Calculated properties

TaSiC2 in No. 160 by DFT (PBEsol) → volume per atom 12.2 Å^3/atom
TiZrGeSi3 in No. 5 by PET-MAD-S 1.6 (machine-learned potential) → lowest zone-center optical phonon frequency (negative if imaginary) 108.1 1/cm
BaH2 in P42/mnm by DFT (PBE) → volume per atom 25.3 Å^3/atom; vs lab value: BaH2 (Pnma): volume = 18.54 Å³/atom (diffraction)
AuNa5O2S in No. 123, (001)-plane biaxial strain: -1.6% by PET-OMAD-S (machine-learned potential) → volume per atom 18.9 Å^3/atom